DFT results

DFT (r2SCAN) run on Heusler ZrRu2Sn, (001) plane strained biaxially by -0.5% finished: mass density = 10.34 g/cm^3, mean distance to the closest neighbouring atom = 2.780 Å, shortest Zr–neighbor distance in the first coordination shell = 2.780 Å, longest Zr bond length in the first coordination shell = 2.780 Å, ε⊥ (normal to the (001) plane) = 0.368 %
r2SCAN+rVV10 run on rhombohedral WVTe4 [R3m] finished: atomic volume = 26 Å³ per atom
AM05+SOC run on cubic diamond (C) finished: theoretical band gap = 4.0 eV [experiment: band gap 5.47 eV (diamond)]
hybrid DFT (HSE06) run on orthorhombic Sr2CdSb2 [Cmc2_1], -0.5% [001] uniaxial strain finished: theoretical band gap = 1.2 eV
hybrid DFT (HSE06) run on rhombohedral BaMgC2O6 [R-3], with the lattice vectors of SrMgC2O6 finished: theoretical band gap = 6.4 eV
hybrid DFT (HSE06) run on cubic BaMgZnAl [F-43m], P = 1.5 GPa finished: lowest optical-branch frequency at the BZ center (negative for an imaginary mode) = 96.37 cm^-1
MACE-MPA-0 (machine-learned potential) run on PbHgZn2S4 [R3m], on the lattice of CdHgZn2S4 (remark: without LO-TO splitting) finished: top zone-centre optical mode = 350 cm^-1
rVV10 run on trigonal Zr3Se2Te4 [P-3m1] finished: lattice constant a = 3.934 Å, length of lattice vector c = 19.77 Å, mass density = 5.901 g/cm^3, mean distance to the closest neighbouring atom = 2.867 Å
SCAN run on cubic Nb3Pd [Pm-3n] finished: density of states within about 0.4 eV of the Fermi energy = 1.041 states/eV per atom
PET-OMAD-S (machine-learned potential) run on orthorhombic Ba2Y2AsP [Imma] finished: lowest optical-branch frequency at the BZ center (negative for an imaginary mode) = 41.61 cm^-1
DFT (PBEsol) run on orthorhombic Pb2CdS3 [Cmcm] finished: harmonic mean of the directional hole effective masses = 0.382 m_0
DFT (PBEsol) run on cubic Rb3SO4F [P-43m] finished: heat of formation = -2.1 eV atom⁻¹